{"formula": "AlGa4CuTe8", "sg": "P-42m, No. 111", "xc": "HSEsol", "calculated energy gap [eV]": 0.91}
{"formula": "Na2HgBr2I2", "sg": "P1", "xc": "evGW@r²SCAN", "calculated energy gap [eV]": 5.45}
{"formula": "Rh6Lu2YCa3", "sg": "Cmmm, No. 65", "xc": "DFT-PBEsol", "calculated energy gap [eV]": 0.00}
{"formula": "GaYLa2", "sg": "P4/mmm, No. 123", "xc": "HSE12+SOC", "calculated energy gap [eV]": 0.00}
{"formula": "Al2Ga2ScN5", "sg": "R3m, No. 160", "case": "(0001) plane strained biaxially by -1%", "xc": "GW (G0W0 from HSE06)", "calculated energy gap [eV]": 4.12}
{"formula": "Pb4HgSSe4", "sg": "R3m", "xc": "hybrid DFT (HSE06)", "calculated energy gap [eV]": 1.22}
{"formula": "La4Te3SeS3", "sg": "C2, No. 5", "case": "cell parameters taken from Y4Te3SeS3", "xc": "DD-r²SCANH", "calculated energy gap [eV]": 2.29}
{"formula": "V2MgS6", "sg": "C2/m, No. 12", "case": "(001) plane strained biaxially by +3%", "xc": "hybrid DFT (HSE06)", "calculated energy gap [eV]": 1.42}
{"formula": "ScNi4Pb", "sg": "Cmmm", "xc": "BEEF-vdW", "calculated energy gap [eV]": 0.00}
{"formula": "NaBaHgSb", "sg": "F-43m", "case": "on the lattice of NaCaHgSb", "xc": "PBEsol+D3", "calculated energy gap [eV]": 0.48}
{"formula": "In5PAs2Sb2", "sg": "C2/m, No. 12", "case": "sheared by +4.5% between the [001] and [010] axes", "xc": "HISS", "calculated energy gap [eV]": 0.00}
{"formula": "TiSnSe4", "sg": "C2/m", "case": "+2.4% biaxial strain in the (100) plane, other dimensions held", "xc": "OFR2", "calculated energy gap [eV]": 0.00}
{"formula": "CuGaSeTe", "sg": "I212121", "case": "+2.4% biaxial strain in the (100) plane", "xc": "PBEsol+D3(BJ)+U", "calculated energy gap [eV]": 0.37, "experiment": "CuGaSeTe (I-42d): band gap 1.4 eV (film, optical transmittance and reflectance)"}
{"formula": "TaTlF6", "sg": "R-3m, No. 166", "xc": "CAM-B3LYP+SOC", "calculated energy gap [eV]": 9.16}
{"formula": "In2N", "sg": "P63mc, No. 186", "xc": "DFT (r2SCAN)", "calculated energy gap [eV]": 0.00}
{"formula": "Mg3TeS2", "sg": "Cmc21, No. 36", "xc": "DD-r²SCANH", "calculated energy gap [eV]": 4.54}